[evGW@r²SCAN] Rb3Al2GaBi3H3 in R3: calculated bandgap energy = 1.1 eV
[M11] ordered Ba0.5Ca0.5Te in P4/mmm, No. 123: calculated bandgap energy = 6.7 eV
[r²SCAN+rVV10] niobium oxide Nb2O5 in C2/m, No. 12, +1.6% [100] uniaxial strain (remark: doubtful: it relaxed to a cell whose proportions differ from the given one's by over 8%): average volume per atom = 17 A^3/atom; vs experiment: unstrained Nb2O5 (C2/m): volume 14.64 Å³/atom (diffraction)
[DFT (PBEsol)] Pb2SnSeTe2 in C2, No. 5 (remark: doubtful: it relaxed to a cell whose proportions differ from the given one's by over 8%): average volume per atom = 31 A^3/atom
[revTPSS] ordered Ga0.5Al0.5N in P4/nmm, No. 129, biaxial ε∥ = +0.8%, (001) plane: elastic strain energy = 1.181 meV/atom, mean in-plane normal stress in the tension-positive convention = 3.219 GPa
[DFT (PBEsol)] Ru3Cu2Ag in P3m1: polycrystalline shear wave velocity = 2.819 km/s, Debye temperature from elastic wave velocities = 395.8 K
[DFT (r2SCAN)] ordered In0.25Ga0.75P0.75Sb0.25 in R3m, No. 160, biaxial ε∥ = -0.5%, (0001) plane (remark: without LO-TO splitting): top zone-centre optical mode = 367 1/cm
[hybrid DFT (HSE06)] Ta-W compound TaW4 in R-3m, No. 166, biaxial ε∥ = +2%, (11-20) plane: lowest Γ-point phonon frequency excluding acoustic modes (imaginary reported as negative) = 160.4 1/cm
[SevenNet-0 (machine-learned potential)] ordered Ta1.5Nb0.5Re in P4/mmm, No. 123: shear modulus (VRH average) = 32.95 GPa, VRH Young's modulus = 94.42 GPa, C11 = 273.4 GPa, C12 = 234.0 GPa, C13 = 216.2 GPa, C33 = 245.8 GPa
[DFT (r2SCAN)] Cs6OPo2 in P-3m1, No. 164: average electron effective mass = 0.29 m_e
[MACE-MPA-0 (machine-learned potential)] Ta6C3N in R3, No. 146: C44 = 128.6 GPa, Poisson's ratio νH in the Hill approximation = 0.310, longitudinal acoustic velocity (polycrystalline average) = 5.698 km/s, polycrystalline shear wave velocity = 2.989 km/s, Debye temperature from elastic wave velocities = 426.0 K
[r²SCAN+SOC] Rb3TlCl4 in I4/mmm, +3% biaxial strain in the (100) plane: calculated Eg^dir = 3.624 eV
[hybrid DFT (HSE06)] magnesium zinc oxide Mg5Zn2O7 in I4/mmm, No. 139, P = 2.5 GPa: calculated bandgap energy = 4.5 eV
[SevenNet-0 (machine-learned potential)] SrPtGe3 in I4mm: average volume per atom = 21 A^3/atom
[r²SCAN+SOC] Cs2AgTlF6 in Fm-3m: average volume per atom = 19 A^3/atom
[mTASK] Lu2S2Se in Immm: average electron effective mass = 0.44 m_e
[HISS] ordered Zr2NTe0.5Se0.5 in P-6m2, No. 187: average volume per atom = 16 A^3/atom
[PET-OMAD-S (machine-learned potential)] Au2CdSnSeTe3 in Cm: formation energy from the elements = -0.1 eV per atom
[r²SCAN+D4] oxide argyrodite Li6PO5Br: lowest Γ-point phonon frequency excluding acoustic modes (imaginary reported as negative) = 86.55 1/cm, mean high-frequency relative permittivity = 2.741, isotropically averaged refractive index n(λ → ∞) = 1.656, ne − no = 0.000
[DFT (PBEsol)] barium zinc fluoride Ba2ZnF6 in P-3m1, No. 164: calculated bandgap energy = 5.8 eV
[GAM] TeAsCl in P63mc, No. 186, uniaxial strain ∥ [1-100]: +2.4%, transverse dimensions constant: calculated Eg^dir = 1.216 eV
[hybrid DFT (HSE06)] barium silver selenide BaAg2Se2 in I4/mmm, No. 139, in the unit cell of BaAg2S2: calculated Eg^dir = 1.842 eV
[hybrid DFT (HSE06)] lithium cobalt germanide LiCo2Ge in I4/mmm, No. 139: calculated bandgap energy = 0.0 eV
[PET-MAD-S 1.6 (machine-learned potential)] Ti2SiGe3 in Amm2: formation energy from the elements = -0.2 eV per atom
[MACE-MPA-0 (machine-learned potential)] Mn-Mo-Al compound MnMoAl in P4/nmm, No. 129: C44 = 87.78 GPa, Poisson's ratio νH in the Hill approximation = 0.274, longitudinal acoustic velocity (polycrystalline average) = 5.816 km/s, polycrystalline shear wave velocity = 3.243 km/s, Debye temperature from elastic wave velocities = 445.1 K
[hybrid DFT (HSE06)] indium aluminum antimonide In4Al3Sb7 in R3m, No. 160: average volume per atom = 33 A^3/atom
[DFT (r2SCAN)] BaPtBiO6 in P312, +1% uniaxial strain along [11-20]: average volume per atom = 16 A^3/atom
[LC-ωPBE] Cd2Mg3ZnS6 in Cm: calculated bandgap energy = 8.3 eV
[hybrid DFT (HSE06)] CoNiAl2 in Cm, on the lattice of PtNiAl2: N(E) within ~0.2 eV of EF = 0.278 states/eV per atom, spin polarization around the Fermi energy = -32.88 %, largest atomic spin magnetic moment = 1.767 Bohr magnetons
[DFT (r2SCAN)] ordered BeZn0.75Cd0.25Se2 in P1, No. 1: average electron effective mass = 0.20 m_e
[hybrid DFT (HSE06)] TaNb2C2 in Immm: N(E) within ~0.2 eV of EF = 0.262 states/eV per atom
[hybrid DFT (HSE06)] Cu2AlS3 in Cm: calculated bandgap energy = 0.0 eV